## rhombohedral Hf₂PSe₂ (R-3m), freestanding sheet, thickness of 3 layers
HSE06+D3(BJ) results
theoretical band-gap energy: 0.00 eV

## cubic B₄As₃P (P-43m)
r²SCAN results
hole effective mass mh* harmonically averaged over directions: 0.237 m₀
isotropic shear modulus μ (Hill approximation): 145.3 GPa
Hill Young's modulus EH: 329.0 GPa
maximum phonon frequency at Γ (simulation cell): 758.6 1/cm
BP–BAs mixing energy (F-43m endmembers as reference): 11.49 meV per atom
ν (Hill average): 0.133

## cubic copper(II) sulfide (CuS) (F-43m)
HSE06 results
V/N: 17.4 Å³/atom
measured: CuS (P63/mmc): volume 16.82 Å³/atom (55 K, diffraction)

## trigonal In₄P₃As (P3m1), Ge_In defect (site 4 of 8), substitution level 1/24
HSE06 results
theoretical widest band gap in the vicinity of the Fermi level: 0.447 eV
theoretical ε(lowest unoccupied) − ε(highest occupied): 0.000 eV

## triclinic indium(III) telluride (In₂Te₃) (P1), freestanding sheet, thickness of 3 layers
rVV10 results
remark: doubtful
ionization potential: 5.34 eV

## orthorhombic Fr₂Ni₃S₄ (Fmmm), (110) surface plane, film thickness 10.1 Å
HSE06 results
total magnetic moment per atom: 0.11 μB/atom

## monoclinic titanium diselenide (TiSe₂) (C2/m), Ta_Ti defect, substitution level 1/12
r2SCAN+D3(BJ) results
DOS within ~0.4 eV of EF: 0.343 states/eV per atom

## rhombohedral Li₂TaBiO₆ (R3), Hf_Ta defect, substitution level 1/7
GGA-PBEsol results
remark: doubtful: the moment doesn't fit the electron count, so bands are partly filled on this k-mesh
net spin magnetisation per cell: 0.878 μ_B
highest spin moment of any atom: 0.043 μ_B

## Ca2MgCu2 (P-3m1), Cd substituting for Mg, 1 in 6
PET-OMat-S (machine-learned potential) results
ΔE_sub: -0.04 eV

## Sr₂Cu₃Al₆, (10-10)-oriented film, ca. 13 Å thick, in the ordered crystal's own setting, outermost Cu sites occupied by Au
GGA-PBEsol results
DOS within ~0.2 eV of EF: 0.414 states/eV per atom

## tetragonal rubidium copper trifluoride (RbCuF₃) (P4/mbm), Rbᵢ× defect, 30-site supercell, all Δμ = 0 relative to the elemental phases
GGA-PBEsol results
remark: doubtful: it relaxed to a cell whose proportions differ from the given one's by over 8%
formation enthalpy: 1.35 eV

## triclinic La₃Co₃Ni₃As₅P (P1), pair arrangement: intermediate
r²SCAN results
DOS within ~0.4 eV of EF: 0.565 states/eV per atom